* CaCu5-type YCo₅, +1.5% biaxial strain in the (0001) plane: PBEsol volume 13.4 Å³ per atom [expt.: unstrained YCo5 (P6/mmm): volume = 13.88 Å³/atom (diffraction)]
* c-boron monophosphide: GW (G₀W₀@PBE) calculated smallest direct gap 4.270 eV [expt.: BP (F-43m): smallest direct gap = 4.25 eV (film, photo- and electroreflectance)]